Mo (molybdenum), (111)-plane biaxial strain: -1.5% by LDA => calculated bandgap 0.00 eV [measured: unstrained Mo (Im-3m): band gap = 0 eV (a metal, no gap)]
Cu5Zn4Pb (space group #123) by r2SCAN => volume per atom 14.1 Å3/atom